Calculated properties

compound & symmetry & system & theory & result & experiment \\
\hline
CdZnSi$_{2}$O$_{6}$ & R3, No. 146 & - & PBEsol & electron effective mass 0.32 m_e & - \\
FeCoNi$_{2}$ & Pmm2, No. 25 & - & EAM (force field) & volume 11.1 Å³/atom & - \\
fcc nickel & - & - & revPBE & density of states within about 0.2 eV of the Fermi level 1.722 states/eV per atom; mean Fermi velocity 2.723 10⁵ m/s; spin polarisation near the Fermi level -79.64 %; shear modulus (Hill average) 88.67 GPa; Young's modulus (Hill average) 228.9 GPa; elastic constant C11 256.0 GPa & shear modulus = 78.5 GPa (293 K), Young's modulus = 218 GPa (mean of published measurements), C11 = 250 GPa (298 K) \\
WMo$_{7}$N$_{8}$ & Cm, No. 8 & - & SevenNet-0 (machine-learned potential) & bulk modulus 349 GPa & - \\
bismuth telluride & - & ultrathin sheet, both in-plane lattice constants changed by +2.25% & PBE & mean distance to the nearest neighbour 3.140 Å; height between the outermost atoms 7.395 Å; shortest distance from Bi to its first shell of neighbours 3.100 Å; longest distance from Bi to its first shell of neighbours 3.300 Å & - \\
TaNbO$_{5}$ & P2$_{1}$/m, No. 11 & [010], [100] shear strain component = +1.12% & PBEsol & hole mass (harmonic mean over directions) 2.308 m_e & - \\
CdAlGaS4 & I-4 & - & HSEsol & calculated smallest direct gap 3.474 eV & - \\
TiSn$_{3}$S$_{4}$Se$_{4}$ & Cm, No. 8 & -3% uniaxial strain parallel to [100] & r2SCAN & calculated band gap 0.23 eV & - \\
gallium nitride & P6$_{3}$/mmc, No. 194 & - & LDA & electron effective mass 0.18 m_e & GaN (phase not stated): electron mass = 0.2 m_e (isotropic, conduction band minimum) \\
SnSiGeO6 & P1 & +2.4% biaxial strain in the (010) plane & PBEsol & volume 14.7 Å³/atom & - \\
4H-silicon carbide & - & relaxed from P63mc & PBEsol & energy relative to the R3m structure -0.35 meV/atom & - \\
L10 FeNi & - & - & AM05 & magnetic moment 1.57 μB/atom & Fe0.5Ni0.5 (alloy, Fm-3m): saturation moment per atom = 1.56 μB (single crystal, 300 K, disordered, volume magnetization) \\